DFT results

formula & symmetry & system & theory & remark & result & lab value \\
\hline
ZrSeTe & P3m1 & - & SCAN & - & N(E) within ~0.4 eV of E_F 0.148 states/eV per atom & - \\
AsP3Nb4O16 & P1 & - & SevenNet-0 (machine-learned potential) & - & G_H 29.76 GPa; E_VRH 74.43 GPa; Γ-point frequency of the computational cell's topmost phonon branch 958.8 cm⁻¹; mixing energy relative to AsNbO4 and PNbO4 in the Pna21 structure 1.603 meV per atom; Poisson's ratio (Voigt–Reuss–Hill average) 0.251; longitudinal wave velocity of the polycrystalline aggregate 4.752 km/s & - \\
4H-Ag & P63/mmc & (0001) surface, 7.3 Å film & PBE & - & N(E) within ~0.2 eV of E_F 0.302 states/eV per atom & - \\
rock-salt NbC & - & - & PBE & - & mean atomic volume 11.3 A^3/atom & volume 11.16 Å³/atom (diffraction) \\
w-BN & P63mc & - & PBE+D2 & - & calculated band gap 5.27 eV & BN (hexagonal, P63/mmc): band gap 5.95 eV \\
Ti3NbN4 & I4/mmm & (100) surface plane, film 6.4 angstroms in thickness & PBE & - & E_vac − E_F 2.78 eV & - \\
TaMoCo2 & Pmmm & (110) surface plane, film 8.6 angstroms in thickness & PBEsol & - & E_vac − E_F 4.87 eV & - \\
LiBeAs & P4/nmm & (100) surface plane, film 14.9 angstroms in thickness & MACE-MPA-0 (machine-learned potential) & - & E_surf 0.63 J/m² & - \\
Sn2Ge2SSe3 & Pm & - & HSE06@PBE & - & calculated band gap 1.05 eV & - \\
Ti2SiSn & Pmn21 & - & PET-MAD-S 1.6 (machine-learned potential) & - & mean atomic volume 17.7 A^3/atom & - \\
Cs6InAs3 & P21/m & (010) surface plane, film 6.5 angstroms in thickness & PBE & - & valence band maximum below the vacuum level 1.87 eV & - \\
Ti2GaAl & P4/mmm & (110) surface plane, film 4.0 angstroms in thickness & PBEsol & - & N(E) within ~0.2 eV of E_F 2.130 states/eV per atom & - \\
MgZnO2 & Cm & neutral V_Mg center (site 2 of 3), 36-atom supercell, referenced to the pure elements & vdW-DF-C09 & doubtful: it includes the strain energy of another functional's geometry & ΔE_f 8.82 eV & - \\
Cu2AgTaS2Te2 & P2 & - & PET-OMat-S (machine-learned potential) & - & G_H 18.24 GPa; E_VRH 45.53 GPa; Γ-point frequency of the computational cell's topmost phonon branch 388.6 cm⁻¹; mixing energy relative to Cu3TaS2Te2 and Ag3TaS2Te2 in the Cmm2 structure -9.626 meV per atom & - \\
δ′-NbN & - & neutral N_i center, 36 atoms per supercell & WC & - & N(E) within ~0.4 eV of E_F 0.211 states/eV per atom & - \\
Mg2CdZnO4 & P4mm & (110) surface plane, film 4.4 angstroms in thickness & PBE & doubtful: it includes the strain energy of another functional's geometry & E_surf 0.67 J/m² & - \\